Calculated properties

| Compound | Space group | System | Functional | Remark | Enthalpy of formation [eV atom⁻¹] | experiment |
|---|---|---|---|---|---|---|
| Cu3InSb2 | Cmcm | - | DFT-r2SCAN | - | 0.00 | - |
| ScCuZnAl | F-43m | - | DFT (LDA) | - | -0.43 | - |
| Pb2Mg2SSe3 | P3m1 | - | DFT-HSE06 | - | -0.88 | - |
| CuInSeS | C2 | P1 order with 50% unlike pairs | DFT (LDA) | doubtful: it includes the strain energy of another functional's geometry | -0.43 | - |
| LiHg2TlSe4 | I-42m | - | DFT-PBEsol | - | -0.39 | - |
| Mn4C2PSe | P-6m2 | - | DFT (LDA) | doubtful: it includes the strain energy of another functional's geometry | -0.08 | - |
| Cu2Au6In | Immm | - | SOGGA11 | doubtful: it relaxed to a cell whose proportions differ from the given one's by over 8% | -0.08 | - |
| RuF2I2 | Cmmm | - | rVV10 | not the ground state | -1.19 | - |
| IrSb | Fm-3m | - | DFT-HSE06 | doubtful: it includes the strain energy of another functional's geometry | 0.12 | - |
| Cd7S2Se2Te3 | R-3m | - | MACE-MPA-0 (machine-learned potential) | - | -0.39 | - |
| YNiIn | Pnma | - | DFT (LDA) | doubtful: it includes the strain energy of another functional's geometry | -0.50 | - |
| SbGaO3 | Pm-3m | - | DFT-PBEsol | - | -1.24 | - |
| AuNCO | Cmcm | - | rVV10 | - | 0.32 | - |
| Sn6Se5S | P-62m | - | DFT-PBEsol | - | -0.38 | - |
| SrCaCu2Al6 | Amm2 | - | DFT-r2SCAN | - | -0.31 | - |
| HfTaIr6 | Fm-3m | - | SevenNet-0 (machine-learned potential) | - | -0.75 | - |
| LaNi4Al | Cmmm | - | DFT-r2SCAN | - | -0.44 | LaNi4Al (P6/mmm): formation enthalpy = -58.6 kcal/mol, or -0.424 eV/atom (aluminum solution calorimetry) |
| CdI2-type SiS2 | - | - | mBEEF | doubtful: it includes the strain energy of another functional's geometry | -0.59 | SiS2 (Ibam): formation enthalpy = -250 kJ/mol (298 K, thermochemical tables) |
| KGaS2 | C2 | - | DFT-r2SCAN | - | -1.17 | - |
| CuPdSn6 | R-3 | - | DFT-PBEsol | - | -0.10 | - |
| YRu3B2 | P6/mmm | - | DFT-HSE06 | - | -0.59 | - |
| ZnIn2GeO6 | R3 | - | DFT-PBEsol | - | -1.64 | - |
| C10H7Sb3 | P-1 | - | DFT (LDA) | doubtful: it includes the strain energy of another functional's geometry | 0.40 | - |
| V4N | Pm-3m | - | MS-PBEl | - | -0.45 | - |